Calculated properties

A (110) slab of L10 PdAu (12.0 Å film) was studied in DFT-PBE (remark: doubtful: it includes the strain energy of another functional's geometry), where its E$_{surf}$ equals 1.24 J/m2.
A (110) slab of PtNiGeSi in P4mm (4.8 Å film) was studied in revPBE, where its calculated band-gap energy equals 0.00 eV.
In experiments on ZnS (phase not stated), the ionisation energy is 7.5 eV (photothreshold). Within DFT-r2SCAN, the (10-10) surface of 6H-ZnS in P63mc (4.4 Å film) is found to have an IP of 5.13 eV.
A neutral Ge-on-Te antisite in GeTe in Cm (under -1.6% of biaxial strain in the (10-10) plane, 32-atom cell, Ge-rich) was studied in DFT (LDA), where its formation energy E$_f$ equals 1.33 eV.
Ga replacing Sn (Ga$_\text{Sn}$) in stannite-type Cu$_2$ZnSnS$_4$ (1 in 4) was studied in DFT-PBE, where its ΔE$_{sub}$ equals -0.73 eV.
Within DFT-PBE, a (11-20) slab of CaCdF$_4$ in R-3m (7.6 Å film) (remark: doubtful: it includes the strain energy of another functional's geometry) is found to have an E$_{surf}$ of 0.51 J/m2.
Cd replacing Hg (Cd$_\text{Hg}$) in potarite (PdHg) in P4/mmm (1 in 16) was studied in DFT-PBEsol, where its density of electronic states g(E) within roughly 0.4 eV on either side of the Fermi level equals 0.296 states/eV per atom.
When ZrO2 (tetragonal, P42/nmc) is measured, the mean surface energy is 0.9 J/m² (powder, nanostructure, surface enthalpy, nanocrystalline, area from XRD crystallite size, oxide melt solution calorimetry). A (100) slab of ZrO$_2$ in P4$_2$/nmc (3.6 Å film) was studied in DFT (LDA), where its E$_{surf}$ equals 1.16 J/m2.
Ga$_3$Al$_3$AsP$_5$ in Cm was studied in DFT-PBEsol, where its formation enthalpy equals -0.47 eV/atom.
Within optB88-vdW, Al replacing Sn (Al$_\text{Sn}$) (site 1 of 2) in ordered SnW$_{0.5}$Mo$_{0.5}$S$_4$ in Pmm2 (1 in 4) (remark: doubtful: it includes the strain energy of another functional's geometry) is found to have a ΔE$_{sub}$ of -1.59 eV.
Within DFT-PBEsol, Al replacing Si (Al$_\text{Si}$) (next to 3 Ge, 5 Mo and 2 Si) in Mo$_3$GeSi$_5$ in Fmm2 (1 in 15) is found to have a density of electronic states g(E) within roughly 0.4 eV on either side of the Fermi level of 0.215 states/eV per atom.
ZrSn2S6 in C2/m was studied in rev-vdW-DF2, where its calculated band-gap energy equals 0.44 eV.
Within DFT-PBEsol, a neutral vacancy on the Ta sublattice (V$_\text{Ta}$) in TaWMo in I4mm (27-atom cell) is found to have a density of electronic states g(E) within roughly 0.4 eV on either side of the Fermi level of 0.641 states/eV per atom.
Within PBE+rVV10L, Fe substituting for Co in hcp Co in P63/mmc (under -3% of biaxial strain in the (0001) plane, 6.25% Fe) is found to have a density of electronic states g(E) within roughly 0.4 eV on either side of the Fermi level of 1.049 states/eV per atom, a DOS spin polarization near E$_F$ of -52.96 %, a M$_{tot}$ per cell of 26.41 μ_B and a maximum local spin moment of 2.510 μ_B.
A neutral Sb-on-In antisite in InAlSb2 in P-4m2 (32-atom cell, from the pure elements) was studied in MACE-MPA-0 (machine-learned potential), where its formation energy E$_f$ equals 1.01 eV.
As measured, the (110) surface of ZnSe (F-43m) has an electron affinity of 4.12 eV ((110) face, photoemission ionisation energy minus band gap). Within DFT-PBEsol, a (110) slab of ZnSe (8.0 Å film) is found to have an electron affinity of 3.79 eV.
In the lab, SiO2 (amorphous) shows an electron affinity of 0.9 eV (300 K, approximate). Within HSE06@PBE, a (0001) slab of α-quartz SiO$_2$ in P3$_1$21 (9.1 Å film) is found to have an electron affinity of 4.10 eV.
Experiment gives bulk GaP (F-43m) a band gap of 2.24 eV (300 K). A (110) slab of GaP (5.8 Å film) was studied in PBE0@PBE, where its calculated band-gap energy equals 1.79 eV.
Within DFT-HSE06, SnBiSbTe4 in R3m is found to have a calculated minimum vertical band gap of 0.487 eV.
Within DFT-PBEsol, a neutral As-on-Ge antisite (site 1 of 2) in a sheet of GeAsSe (24-atom cell) is found to have a geometric thickness (center to center of the outermost atoms) of 3.495 Å, an average outward relaxation of the first-neighbor shell around the defect of 0.080 Å and a largest displacement of a host atom of 0.152 Å.
PtMg$_2$ in Fm-3m was studied in DFT-PBE, where its unit-cell edge length a equals 6.278 Å.
Within DFT-PBE, Na$_3$AuO in Pm-3m is found to have a calculated band-gap energy of 1.02 eV.
A (110) slab of TaMn$_2$Al in Fm-3m (4.2 Å film) was studied in DFT (LDA), where its density of electronic states g(E) within roughly 0.2 eV on either side of the Fermi level equals 0.887 states/eV per atom, its DOS spin polarization near E$_F$ equals -30.63 % and its maximum local spin moment equals 1.661 μ_B.
Within DFT-PBEsol, LiAsSe$_2$ in C2/m is found to have a calculated energy of the lowest unoccupied state relative to the highest occupied state of 0.156 eV.
A neutral vacancy on the Se sublattice (V$_\text{Se}$) in ordered SnS$_{0.5}$Se$_{0.5}$ in Pmn2$_1$ (32-atom cell) was studied in HSEsol, where its calculated maximum gap around the Fermi energy equals 0.697 eV and its calculated energy of the lowest unoccupied state relative to the highest occupied state equals 0.697 eV.
The neutral Pb self-interstitial (Pb$_\text{i}$) in PbSi$_4$C$_5$ in R3m (30-atom cell, from the pure elements) was studied in PBE+D3 (remark: doubtful: it includes the strain energy of another functional's geometry), where its formation energy E$_f$ equals 9.72 eV.
Within LAK, Rb substituting for K (10-fold site) in K4HgP2 in R-3m (1 in 16) (remark: doubtful: it includes the strain energy of another functional's geometry) is found to have a ΔE$_{sub}$ of 0.07 eV.
ordered BiSbSe$_{1.5}$Te$_{1.5}$ in Cm was studied in PBE+D3(BJ), where its calculated minimum vertical band gap equals 0.162 eV.
Within HSE06@PBE, a freestanding sheet of ordered SnSe$_{1.25}$S$_{0.75}$ in Cm (2 layers) is found to have a calculated minimum vertical band gap of 1.559 eV.
A neutral interstitial Ne atom (Ne$_\text{i}$) in Cs$_2$SnI$_6$ double perovskite (36-atom cell, from the pure elements) was studied in MACE-MPA-0 (machine-learned potential), where its formation energy E$_f$ equals 0.07 eV.
Within DFT-PBE, a (11-20) slab of InN (7.1 Å film) (remark: doubtful: it includes the strain energy of another functional's geometry) is found to have an E$_{surf}$ of 1.28 J/m2.
Ta replacing Ti (Ta$_\text{Ti}$) in TiPtSi$_2$ in Pmn2$_1$ (25% Ta) was studied in DFT-PBEsol, where its density of electronic states g(E) within roughly 0.4 eV on either side of the Fermi level equals 0.438 states/eV per atom.